Simulation summary

When AgMo3 (Pm-3m, No. 221) is calculated with DFT-PBE, the E_f is 0.4 eV per atom.

We ran DFT-PBE on Au5Li (F-43m, No. 216) (remark: doubtful: it includes the strain energy of another functional's geometry) and found that its E_f is -0.1 eV per atom.

We ran PET-OMAD-S (machine-learned potential) on ordered Mg0.75Zn0.25Se (P-43m, No. 215) and found that its E_f is -1.1 eV per atom.

Experiment gives HfC (Fm-3m) a formation enthalpy of -209.6 kJ/mol. We ran DFT-PBEsol on rock-salt hafnium monocarbide (Fm-3m, No. 225) and found that its E_f is -1.0 eV per atom.

As measured, Pt2V (Immm) has a formation enthalpy of -111.6 kJ/mol (direct synthesis calorimetry at 1473 K). When MoPt2-type Pt2V is calculated with DFT-PBEsol, the E_f is -0.6 eV per atom.

We ran MACE-MPA-0 (machine-learned potential) on Li2CaPbO4 (I-42m) and found that its E_f is -1.9 eV per atom.

When Al2RuTi (F-43m, No. 216) is calculated with DFT-PBE, the E_f is -0.6 eV per atom.

We ran PBEsol+D3 on LiISe3 (P6_3, No. 173) and found that its E_f is -0.3 eV per atom.